1. LaTeCl (Pnma, #62): DD-r²SCANH calculated direct band gap 1.915 eV
2. Ag2GeSiS4 (Fmm2): HISS+SOC calculated direct band gap 2.467 eV
3. wurtzite-derived beryllium silicon nitride: PBEsol+D3(BJ) calculated direct band gap 5.136 eV
4. Mg₂Sn₃S₃Se₂ (R3̄m, #166), on the lattice of Mg2Pb3S3Se2: r2SCAN calculated direct band gap 0.633 eV
5. SiSn (Cm, #8), at 1.5 GPa: HSE06 (remark: doubtful) calculated direct band gap 0.523 eV
6. Zn3Mg2STe4 (R3m): HSE06 calculated direct band gap 1.397 eV
7. barium rhenium hydride (Ba₂ReH₇) (Cm, #8), +0.8% biaxial strain in the (001) plane: HISS+SOC calculated direct band gap 2.932 eV
8. scandium aluminum nitride (Sc₃AlN₄) (I4/mmm, #139): HSE06 calculated direct band gap 1.405 eV
9. InAl2BAs4 (Amm2): HISS+SOC calculated direct band gap 0.864 eV
10. cesium nitrate (Pmmn, #59), +2% biaxial strain in the (100) plane, other dimensions held: HSE06 calculated direct band gap 5.218 eV
11. scandium indium gallium nitride (ScInGa₂N₄) (I4̄, #82), on the lattice of YInGa2N4: DD-r²SCANH calculated direct band gap 3.089 eV
12. scandium gallium aluminum nitride (ScGaAl₂N₄) (Cmmm, #65): WC calculated direct band gap 2.184 eV
13. Na2SnF6 (P-31m): SCAN0 calculated direct band gap 9.041 eV
14. germanium disulfide (I4̄2d, #122), +3% biaxial strain in the (001) plane: LDA (remark: doubtful: it relaxed to a cell whose proportions differ from the given one's by over 8%) calculated direct band gap 2.547 eV
15. lanthanum lutetium vanadium oxide (LaLuV₂O₈) (I4̄m2, #119), +0.5% biaxial strain in the (001) plane: DD-r²SCANH calculated direct band gap 5.573 eV
16. wurtzite gallium phosphide, +1.5% biaxial strain in the (11-20) plane: BLYP calculated direct band gap 0.761 eV [measured: GaP (P63mc): band gap 2.19 eV (nanostructure, film, 10 K, photoluminescence excitation)]
17. cesium scandium mercury bromide (CsScHgBr₆) (P312, #149), at 1 GPa: PBEsol calculated direct band gap 1.911 eV
18. KHI₂ (I4/mcm, #140): DD-r²SCANH calculated direct band gap 6.047 eV
19. RbAgTe (P63/mmc), on the lattice of CsAgTe: LAK calculated direct band gap 0.710 eV
20. copper selenophosphate (P4̄3m, #215), -1% biaxial strain in the (001) plane: HSE06 (remark: doubtful) calculated direct band gap 0.674 eV [measured: unstrained Cu3PSe4 (Pmn21): band gap 1.35 eV (optical band gap)]
21. AlFBrI (R3m), on the lattice of ScFBrI: HSE06+D3 calculated direct band gap 2.197 eV
22. NaLaHfO4 (P4/nmm): DD-r²SCANH calculated direct band gap 6.187 eV
23. chalcopyrite magnesium silicon phosphide, -2.25% uniaxial strain along [001]: r2SCAN calculated direct band gap 1.485 eV [measured: unstrained MgSiP2 (chalcopyrite, I-42d): band gap 2.03 eV]
24. IrPSe (Pmn2₁, #31): HSE06 calculated direct band gap 2.225 eV
25. tin mercury zinc sulfide (Sn₂Hg₂ZnS₅) (I4̄m2, #119): HSE06 calculated direct band gap 1.213 eV
26. indium gallium aluminum nitride (In₂GaAl₂N₅) (I4̄m2, #119): HSE06 calculated direct band gap 2.157 eV
27. RbNaTeI₆ (P312, #149): HSE06 calculated direct band gap 2.732 eV
28. ZnCdSe2 (Cm), at 1 GPa: HSE06 calculated direct band gap 1.840 eV [measured: ZnCdSe2 (alloy, F-43m) at ambient pressure: band gap 2.1 eV (experimental value quoted from Adachi's 2009 compilation)]
29. GaAlSeS (P3m1, #156), -2% biaxial strain in the (0001) plane: r²SCAN+D3(BJ) calculated direct band gap 2.788 eV
30. Zn₄SSeTe₂ (Cm, #8), +1.5% uniaxial strain along [010]: LDA calculated direct band gap 0.295 eV
31. Sn₃PtS₆Se₂ (P3m1, #156), +2.4% uniaxial strain along [11-20], other dimensions held: HSE06+D3(BJ) calculated direct band gap 1.998 eV
32. CdAlSiN₃ (P2₁, #4): GW (G0W0 from HSE06) calculated direct band gap 4.694 eV